Simulation summary

PET-MAD-S 1.6 (machine-learned potential) run on Ge4SSeTe2 (R-3m) finished: bulk modulus = 56 GPa
DFT (r2SCAN) run on lanthanum scandium oxide (LaScO3) (R-3, No. 148) finished: lowest optical phonon at the zone centre (negative if imaginary) = 127.5 cm⁻¹, mean electronic relative permittivity = 4.384, long-wavelength refractive index (mean over directions) = 2.094, birefringence (extraordinary less ordinary index) = -0.049 [lab value: LaScO3 (Pnma): refractive index = 2.11 (film, ellipsometry at 400 nm)]
r²SCAN+rVV10 run on Sc6Tl2InS3 (C2/m) finished: density of states within about 0.4 eV of the Fermi level = 0.468 states/eV per atom
DFT-PBEsol run on CrNb2CN2 (Immm) finished: transverse speed of sound in a polycrystal = 4.618 km/s, elastic Debye temperature = 708.1 K
mBEEF run on Mg2Zr2Au2AgZn (P-4m2, No. 115) finished: volume = 18.2 Å³ per atom
r²SCAN+D3(BJ) run on InAl3AsSb3 (Pm) finished: energy of formation = -0.27 eV per atom
DFT-PBEsol run on CrB-type ZrAl finished: bulk modulus = 114 GPa
DFT (r2SCAN) run on yttrium molybdenum oxide (Y6MoO12) (R-3, No. 148), -3% uniaxial strain along [11-20] finished: lowest optical phonon at the zone centre (negative if imaginary) = 108.5 cm⁻¹, mean electronic relative permittivity = 4.461, long-wavelength refractive index (mean over directions) = 2.112
N12 run on B4PAsSb2 (R3m) finished: volume = 15.0 Å³ per atom
DFT-PBEsol run on Y2PdAg (P4/mmm), +1% biaxial strain in the (110) plane finished: volume = 22.1 Å³ per atom
hybrid DFT (HSE06) run on BaIn2Te3Se (C2) finished: mean distance from Te to its 2 nearest neighbours = 2.806 Å, mean distance from Se to its 2 nearest neighbours = 2.621 Å
PET-MAD-S 1.6 (machine-learned potential) run on intermetallic Ag2HfZn3 (P4/mmm, No. 123) (remark: doubtful: it relaxed to a cell whose proportions differ from the given one's by over 8%) finished: energy of formation = -0.12 eV per atom
DFT-PBEsol run on MgCu2GeSe4 (I-42m, No. 121), +3% uniaxial strain along [001] finished: lowest optical phonon at the zone centre (negative if imaginary) = 55.14 cm⁻¹
DFT (LDA) run on cobalt bromide (CoBr3) (C2/m, No. 12) finished: calculated band gap = 0.56 eV
DFT (r2SCAN) run on BaMgCdSb2 (F222) finished: highest zone-centre vibration of the computed cell = 236.6 cm⁻¹, energy of mixing from BaMg2Sb2 and BaCd2Sb2 in the I4/mmm structure = -10.83 meV/atom
hybrid DFT (HSE06) run on magnesium cadmium tin oxide (MgCd2SnO4) (R3m, No. 160) (remark: doubtful: it includes the strain energy of another functional's geometry) finished: energy of formation = -1.28 eV per atom